First-principles data

LDA gives LiCd (110) (space group Fd-3m, #227) (9.2 Å thick film) a mean distance to the closest neighbouring atom of 2.725 Å, a slab thickness between the outermost nuclei of 6.786 Å and a minimum atomic pair distance r_min of 2.649 Å.
GGA-PBEsol gives GaAl4Sb5 (11-20) (space group R3m, #160) (4.3 Å thick film) an E_vac − E_VBM of 5.1 eV.
GGA-PBEsol predicts that the (100) surface of cotunnite (PbCl2) (space group Pnma) (15.1 Å film) has an E_vac − E_VBM of 5.7 eV.
optB88-vdW gives an isolated sheet of 1T-TiSe2 (2 layers thick) a work function of 5.5 eV.
GGA-PBEsol gives FeCoPtNi (space group R3m) a density of electronic states g(E) within roughly 0.4 eV on either side of the Fermi level of 1.078 states/eV per atom, a spin polarization P close to the Fermi level of -66.96 % and a largest atomic spin magnetic moment of 2.805 μB.
MACE-MPA-0 (machine-learned potential) predicts that InGaMgO4 (space group R3m) has a V/N of 12 Å³/atom.
PET-OMAD-S (machine-learned potential) gives NiSi (space group Pmmn, #59) a V/N of 11 Å³/atom. When NiSi (Pnma) is measured, the volume is 12.10 Å³/atom (diffraction).
PBE0 predicts that rutile TiO2 (space group P4_2/mnm, #136) has a calculated band-gap energy of 4.0 eV. Experimentally, it has a band gap of 3.03 eV (rutile).
PBE+D3(BJ) predicts that LuCl3 (space group C2/m, #12) has a mean Lu–neighbor distance (6 nearest neighbors) of 2.594 Å.
PET-MAD-S 1.6 (machine-learned potential) predicts that RbCu3S2 (space group C2/m, #12) has a V/N of 19 Å³/atom.
GGA-PBEsol predicts that tetragonal WSi2 (001) (3.9 Å thick film) has a work function of 4.5 eV. When WSi2 (I4/mmm) is measured, the work function is 4.62 eV.
GGA-PBE predicts that w-BN (10-10) (6.6 Å thick film) has an electron affinity of 1.2 eV. Measurements on BN (cubic, F-43m) find an electron affinity of -0.3 eV.